Experiment gives Li3Sb (Fm-3m) a volume of 17.75 Å³/atom (diffraction). At the DFT-r2SCAN level, cubic Li3Sb shows an average volume per atom of 17.4 Å3/atom.
In experiments on LiI (Fm-3m), the band gap is 6.1 eV (NaCl structure). At the DFT-HSE06 level, LiI in Fm-3m shows a computed bandgap of 5.07 eV.
In the lab, KH (Fm-3m) shows a volume of 23.15 Å³/atom (diffraction). According to r²SCAN+D3(BJ), KH in Fm-3m has an average volume per atom of 21.5 Å3/atom.
At the DFT-PBEsol level, half-Heusler ScNiSb shows a K_0 of 115 GPa.
At the DFT-PBE level, CaC2-type BaO2 (-1.2% biaxial strain in the (001) plane) shows a computed bandgap of 2.40 eV.
Experiment gives TaB2 (P6/mmm) a band gap of 0 eV (metallic, no gap). According to DFT-PBEsol, AlB2-type TaB2 in P6/mmm has a computed bandgap of 0.00 eV.
Measurements on unstrained Mg2Si (anti-fluorite, Fm-3m) find a band gap of 0.78 eV. At the mBJ level, Mg2Si in Fm-3m (-1.6% uniaxial strain along [111]) shows a computed bandgap of 0.47 eV.
At the HSE06@PBE level, Sr4SO3 in Pm-3m shows a computed bandgap of 4.29 eV.